Calculated properties

compound; symmetry; system; functional; result; measured
Ra2AuInO4; P4/mmm; -0.75% biaxial strain in the (110) plane; HSE; "calculated smallest direct gap 3.055 eV; energy relative to the unstrained cell 1.281 meV/atom; mean in-plane stress, positive in tension -1.440 GPa"; -
In₄TeSe₂S; Cm, monoclinic; biaxially strained by -4.5% in the (100) plane, cell otherwise fixed; HSE06+D3(BJ); "calculated smallest direct gap 1.587 eV; energy relative to the unstrained cell 39.05 meV/atom; mean in-plane stress, positive in tension -5.277 GPa"; -
hexagonal LiO; P6₃/mmc, hexagonal; (101̄0) in-plane biaxial strain of -0.8%; HSE; calculated smallest direct gap 4.276 eV; unstrained LiO (P63/mmc): optical gap = 3.0 eV (powder, 295 K, UV/Vis diffuse reflectance)
AlBN2; R3m; -; evGW0@r²SCAN; calculated smallest direct gap 5.504 eV; -
HfTi2O6; P-31m; -; r²SCANh; calculated smallest direct gap 4.235 eV; -
hexagonal MoSi₂; -; (101̄0) in-plane biaxial strain of +1.2%; HSE; "calculated smallest direct gap 1.119 eV; energy relative to the unstrained cell 6.356 meV/atom; mean in-plane stress, positive in tension 6.300 GPa"; -
AgHg₂ScSe₃S; Cm, monoclinic; fixed AgHg₂GaSe₃S cell; HSE; calculated smallest direct gap 1.708 eV; -
In4HfO8; C2/m; -; DD-RSH-CAM; calculated smallest direct gap 4.585 eV; -
Mg₂SiO₄; Fd3̄m, cubic; +3% strain applied along the [111] axis; HSE; calculated smallest direct gap 6.734 eV; unstrained Mg2SiO4 (forsterite, Pnma): band gap = 8.7 eV (300 K, normal-incidence specular reflectance)
Sc₂GaAlN₄; C2/m, monoclinic; -; DD-r²SCANH; calculated smallest direct gap 2.879 eV; -
ilmenite-type ZnGeO3; R-3; +1.2% biaxial strain in the (0001) plane; r²SCAN+SOC; calculated smallest direct gap 3.185 eV; -
Sc₄GaN₅; I4/m, tetragonal; -; HISS+SOC; "calculated smallest direct gap 2.972 eV; hole mass (harmonic mean over directions) 0.413 m_e"; -
SrCaCl₂Br₂; P1̄, triclinic; -; HSE; calculated smallest direct gap 6.221 eV; -
CsRbH₄N₂; Pm, monoclinic; fixed CsKH₄N₂ cell; rMS-RPBEl; calculated smallest direct gap 2.831 eV; -
Ca₃SiF₂; Cmcm, orthorhombic; -; HSE; "calculated smallest direct gap 1.623 eV; shear modulus (Hill average) 27.39 GPa; Young's modulus (Hill average) 68.53 GPa; Poisson's ratio (Hill average) 0.251; longitudinal speed of sound in a polycrystal 5.871 km/s; transverse speed of sound in a polycrystal 3.385 km/s"; -
Rb₃NbSeTe₃; R3m, rhombohedral; (0001) in-plane biaxial strain of -1.2%; DFT-LDA; calculated smallest direct gap 1.073 eV; -
ScTlS2; R-3m; -; HSE; "calculated smallest direct gap 2.611 eV; hole mass (harmonic mean over directions) 0.313 m_e"; -
LaSeO; I4/mmm, tetragonal; -; PBEsol0; calculated smallest direct gap 2.802 eV; -
CsLi₅Bi₂; P3m1, trigonal; -; r²SCAN+D3(BJ); calculated smallest direct gap 0.196 eV; -
Ag2ZnSiTe4; I-4; -; r²SCAN; calculated smallest direct gap 1.077 eV; -
t-LaNbO₄; -; -; DD-r²SCANH; calculated smallest direct gap 6.792 eV; LaNbO4 (C2/c): optical gap = 4.35 eV (from a fit that allows for excitons, at an unstated temperature, by diffuse reflectance, on a powder)
Al2AsSb; P-4m2; -1.5% uniaxial strain along [110]; GAM; calculated smallest direct gap 0.732 eV; -
Y₃Sc₂AlN₆; P4/mmm, tetragonal; -; HSE; calculated smallest direct gap 1.027 eV; -
In₃Al₂P₄As; Imm2, orthorhombic; -; DSH+SOC; calculated smallest direct gap 2.033 eV; -
KSrRhH6; F-43m; +3% biaxial strain in the (110) plane, other dimensions held; HSE; calculated smallest direct gap 4.432 eV; -
Sr₃Ga₃Ge₂SbO₁₄; P321, trigonal; (0001) in-plane biaxial strain of -1.5%; GW (G₀W₀@r²SCAN); calculated smallest direct gap 5.782 eV; -
Zn₂BiSbO₆; R3̄, rhombohedral; -; r²SCAN+D3(BJ); calculated smallest direct gap 2.984 eV; -
Cd2ZnO3; Cc; at 2.5 GPa; r²SCAN; calculated smallest direct gap 0.208 eV; -
Bi2Te2Se; P21/m; -; MS1; calculated smallest direct gap 0.683 eV; Bi2Te2Se (R-3m): band gap = 0.3 eV
CaCdO2; R-3m; -; HSEsol; calculated smallest direct gap 3.796 eV; Cd0.5Ca0.5O (alloy, Fm-3m): optical gap = 2.83 eV
B5P2As2Sb; R3m; -; HSE; calculated smallest direct gap 2.439 eV; -
Be₂Mg₂Se₃S; Cm, monoclinic; -; AK13; calculated smallest direct gap 4.489 eV; -